Compound & Space group & Case & Theory & Remark & Atomic volume [Å³ per atom] & measured \\
\hline
Pb$_2$MgSSe$_2$ & Imm2 & - & TM & - & 25.1 & - \\
Fe-Ni compound Fe$_3$Ni & P6$_3$/mmc & - & DFT (r2SCAN) & not the ground state & 11.8 & - \\
Pd2NiGe4 & R-3m & - & hybrid DFT (HSE06) & - & 16.3 & - \\
yttrium bismuth oxide Y$_2$BiO$_2$ & I4/mmm & (100) in-plane biaxial strain of +2.4% & SevenNet-l3i5 (machine-learned potential) & - & 21.2 & - \\
CdSnPAs & I212121 & -1% biaxial strain in the (100) plane & hybrid DFT (HSE06) & - & 26.6 & - \\
BeCd$_3$TeS$_3$ & R3m & - & GAM & - & 25.9 & - \\
nickel zinc silicide Ni$_3$ZnSi$_2$ & P6/mmm & - & DFT-PBEsol & - & 12.8 & - \\
La-Sr-Ca compound LaSr$_2$Ca$_3$ & P4/mmm & - & PET-MAD-S 1.6 (machine-learned potential) & - & 45.5 & - \\
Sr2AlNbO6 & P4/mmm & - & DFT-PBEsol & - & 12.0 & - \\
Ti3RhCo2 & P4/mmm & - & PET-OMat-S (machine-learned potential) & - & 13.9 & - \\
ZrSiC2 & P63mc & -1.5% biaxial strain in the (0001) plane & DFT-PBEsol & - & 12.8 & - \\
CsK$_2$AsO$_4$ & I$\bar{4}$2m & - & DFT-PBEsol & - & 19.9 & - \\
Ge2TeSe4S2 & C2 & - & r2SCAN+rVV10 & - & 24.0 & - \\
LaCuZnGa2 & I-4m2 & - & PET-OMat-S (machine-learned potential) & - & 19.3 & - \\
LaSeBr & P4/nmm & - & r2SCAN+D3(BJ)-ATM & - & 27.4 & - \\
hexagonal diamond Sn & - & (0001) in-plane biaxial strain of -0.5% & MACE-MPA-0 (machine-learned potential) & - & 35.3 & unstrained Sn (I41/amd): volume = 27.06 Å³/atom (298 K, diffraction) \\
CaZnSbH & R-3m & - & DFT-PBEsol & - & 20.2 & - \\
Pd-Zn compound Pd$_2$Zn$_3$ & R$\bar{3}$m & - & DFT-PBEsol & - & 13.8 & - \\
FrK3F4 & Cmmm & - & hybrid DFT (HSE06) & - & 22.1 & - \\
Si5GeSn4 & I-4m2 & at 8 GPa & SCAN & - & 23.7 & - \\
Zr6PdIn & Pm-3 & - & DFT-PBEsol & - & 20.6 & - \\
SrSi2-type BaSi$_2$ & - & (111) in-plane biaxial strain of +2% & hybrid DFT (HSE06) & - & 26.1 & unstrained BaSi2 (P-3m1): volume = 25.20 Å³/atom (diffraction) \\
barium strontium silver sulfide BaSrAg$_4$S$_4$ & C2/m & - & HSE12 & - & 23.4 & - \\
lead selenide Pb$_3$Se$_4$ & Pbam & - & DFT-PBEsol & - & 28.0 & - \\